DFT results

ZrNi2Cd5 [I4/mmm, #139] was studied in PBEsol, where its electronic DOS in a window of about ±0.2 eV centered on the Fermi energy equals 0.494 states/eV per atom.
Within AM05, Cs2SrSnGeTe4 [Cm, #8] (in the unit cell of Cs2SrSnGeSe4) is found to have a directional harmonic mean hole mass ⟨1/mh*⟩⁻¹ of 0.416 m_e.
Zr2Co2Ag [Immm] was studied in r2SCAN, where its mean atomic volume equals 16.3 Å^3/atom.
Sc8AsP3Se4 [R-3m, #166] was studied in r2SCAN, where its mean atomic volume equals 19.8 Å^3/atom.
Pb3CdSnTe5 [R3m] was studied in r2SCAN, where its mean atomic volume equals 32.9 Å^3/atom.
Within r2SCAN, Ag8Cu [C2/m, #12] is found to have a mean atomic volume of 16.7 Å^3/atom.
Mg2CdZnSe4 [Cm] was studied in PBEsol, where its calculated bandgap energy equals 1.38 eV.
Within HSE06, Mo2Ga2C [P6_3/mmc, #194] (ε_[0001] = +1.6%, uniaxial) is found to have an electronic DOS in a window of about ±0.2 eV centered on the Fermi energy of 0.258 states/eV per atom.
InB5AsSb5 [P3m1, #156] was studied in HSE06 (remark: doubtful: it includes the strain energy of another functional's geometry), where its enthalpy of formation equals 0.28 eV atom⁻¹.
xenon [P6_3/mmc, #194] (under 1.5 GPa) was studied in PET-OMat-S+D3(BJ) (machine-learned potential), where its VRH shear modulus G equals 3.48 GPa, its Hill Young's modulus EH equals 9.34 GPa, its elastic stiffness coefficient c11 equals 14.81 GPa, its elastic stiffness coefficient c12 equals 8.50 GPa, its elastic stiffness coefficient c13 equals 6.52 GPa and its elastic stiffness coefficient c33 equals 16.82 GPa.
silicon(IV) oxide [P6_222, #180] (ε_[0001] = -0.8%, uniaxial) was studied in r2SCAN (remark: doubtful), where its directional harmonic mean hole mass ⟨1/mh*⟩⁻¹ equals 2.404 m_e.
Ni2Pd2In5Bi [P3m1, #156] was studied in SevenNet-l3i5 (machine-learned potential), where its lowest zone-center optical phonon frequency (negative if imaginary) equals 33.43 cm^-1.
Within rVV10, C8H18N2Te4 [C2/m, #12] ((100) plane strained biaxially by -0.75%) is found to have a mean atomic volume of 13.4 Å^3/atom.
hexagonal niobium diboride was studied in TM, where its mean atomic volume equals 9.1 Å^3/atom.
As measured, YOF (R-3m) has a band gap of 7.2 eV (powder). rhombohedral yttrium oxide fluoride was studied in DD-r²SCANH, where its calculated bandgap energy equals 7.99 eV.
ordered Hg0.25Zn0.75S0.75Te0.25 [P3m1, #156] was studied in HSEsol, where its calculated direct band gap equals 0.638 eV.
Within r²SCAN+D3(BJ), 1T-tantalum disulphide (ε_[11-20] = +2%, uniaxial) is found to have an electronic DOS in a window of about ±0.2 eV centered on the Fermi energy of 0.523 states/eV per atom, a mean carrier speed at the Fermi energy of 5.229 10⁵ m/s, an elastic strain energy of 3.556 meV atom⁻¹ and a uniaxial stress (tension positive) of 2.985 GPa.
Within SevenNet-l3i5 (machine-learned potential), CuTa3Nb2Ru6 [P4mm, #99] is found to have a mean atomic volume of 15.7 Å^3/atom.
RuIrO4 [Pmn2_1, #31] ((001) plane strained biaxially by +1.2%) was studied in r2SCAN, where its cell parameter a equals 3.185 Å, its length of lattice vector b equals 9.100 Å, its lattice parameter c equals 4.415 Å, its ρ equals 9.274 g/cc, its average nearest-neighbor distance equals 1.948 Å and its minimum distance from O to its nearest neighbors equals 1.925 Å.
Within PET-OMat-S (machine-learned potential), InGeP [R3m] is found to have an enthalpy of formation of 0.04 eV atom⁻¹.
ErTiSi [P4/nmm, #129] was studied in r2SCAN (remark: doubtful: the run may have ended in a false, metastable or unconverged electronic or spin state), where its magnetization M equals 1.16 μ_B/atom.
Cu2FeSiS4 [Pmn21] (spins up-up-down-down) was studied in WC (remark: doubtful), where its ΔE vs. the FM-start solution equals -37.69 meV per Fe atom.
SnGeO2 [Pc] (-0.5% biaxial strain in the (010) plane) was studied in r²SCAN+rVV10, where its maximum first-shell Ge–neighbour separation r_max equals 1.938 Å and its out-of-plane strain normal to (010) equals 0.204 %.
Within PBEsol, ZrSiC2 [P3m1, #156] ((0001) plane strained biaxially by +1.5%) is found to have a mean atomic volume of 13.4 Å^3/atom.